Simulation summary

Ti₂O₃ [Cmcm] by r²SCAN+U -> largest atomic moment 0.61 μB, magnetisation 0.00 T
Ra₃SiO₅ [I4/mcm] by DFT-r2SCAN -> bulk modulus 76 GPa
Tl₄HfS₄ [P1̄] by r²SCAN+rVV10 -> volume 26 Å³/atom; vs lab value: volume 26.25 Å³/atom (296 K, diffraction)
CoPO₂Cl₃ [P2₁/c] by r²SCAN+U+rVV10 -> density 2.70 g/cm³, energy above competing phases 102 meV/atom